Computed values

Co5Ir5Ru2 (P3m1, No. 156), (10-10) plane strained biaxially by +3% by GGA-PBEsol -> DOS near E_F (about ±0.4 eV) 1.231 states/eV per atom, spin polarization near E_F -3.82 %, highest spin moment of any atom 1.793 Bohr magnetons, strain energy 37.46 meV/atom, average in-plane stress (tensile positive) 14.84 GPa
FeRuV2 (P4/mmm, No. 123), (100) plane strained biaxially by -0.8% by GGA-PBEsol -> net magnetization 0.30 μB per atom
Bi3Ca2Co10 (R3m, No. 160) by GGA-PBE -> highest spin moment of any atom 1.720 Bohr magnetons
Si11GeN16 (P1) by r²SCAN -> calculated smallest direct gap 5.075 eV
Cr2Hf2N5Zr (I4/mmm, No. 139) by vdW-DF -> net magnetization 0.55 μB per atom
La2LuO9Y3 (Cm, No. 8) by SevenNet-0 (machine-learned potential) -> incompressibility 124 GPa
SeSnTe, ultrathin sheet by GGA-PBE (remark: without LO-TO splitting) -> highest optical phonon frequency at Γ 217 cm⁻¹
hafnium zirconate (HfZrO4) (Pc, No. 7) by HSE06@PBE -> calculated E_g 5.67 eV
BaSrNi4 (Pnma) by GGA-PBE -> a 8.730 Å, length of lattice vector b 5.320 Å, lattice constant c 9.203 Å
AlIn3P4 (Cm, No. 8) by PBE+D3(BJ) -> calculated E_g 1.22 eV; vs expt.: AlIn3P4 (alloy, P63mc): band gap = 2.05 eV (nanostructure, 300 K, cathodoluminescence)
Al3LuO6 (R3, No. 146) by HSE06@PBE -> calculated E_g 7.18 eV
indium monoantimonide (InSb) (Pmmn, No. 59), (100) plane strained biaxially by +1% by GGA-PBE -> cell volume per atom 29.2 Å^3/atom; vs expt.: unstrained InSb (F-43m): volume = 33.98 Å³/atom (diffraction)